DFT results

Compound & Symmetry & Case & Functional & Volume [Å³/atom] & measured \\
\hline
Nb3MoCrN5 & P3m1 & at 3 GPa & PET-MAD-S 1.6 (machine-learned potential) & 10.1 & - \\
PdAuAg6 & P4/mmm & - & EAM (force field) & 16.6 & - \\
CuCdO$_{2}$ & P4/mmm & - & PBE & 12.0 & - \\
beta-Zr$_{2}$N$_{2}$S & - & uniaxial strain ε = +1.5% along [1$\bar{1}$00] & PET-MAD-S 1.6 (machine-learned potential) & 14.7 & unstrained Zr2N2S (P63/mmc): volume 14.47 Å³/atom (diffraction) \\
half-Heusler PdMnSb & - & spin polarisation off & PBE & 18.5 & PdMnSb (F-43m): volume 20.16 Å³/atom (diffraction) \\
MoReS$_{2}$Se$_{2}$ & Pm & - & PBE+D3(BJ) & 18.2 & - \\
ordered SnS$_{1.5}$Se$_{0.5}$ & P3m1 & P = 2 GPa & MACE-MPA-0+D3(BJ) (machine-learned potential) & 22.1 & - \\
ordered NbS$_{0.75}$Se$_{1.25}$ & P3m1 & (0001) biaxial strain, ε = +3% & PBE+D3(BJ) & 20.6 & - \\
ordered Hf$_{0.5}$Zr$_{0.25}$Ti$_{0.25}$N & P2/m & - & PBEsol & 11.0 & - \\
Hg$_{6}$S$_{5}$Se & P3m1 & - & SevenNet-0 (machine-learned potential) & 27.7 & - \\
ordered Ge$_{0.25}$Si$_{0.75}$ & Pmma & - & GFN1-xTB (tight binding) & 22.5 & - \\
LuH$_{3}$O$_{3}$ & P6$_{3}$ & - & PBE & 8.5 & - \\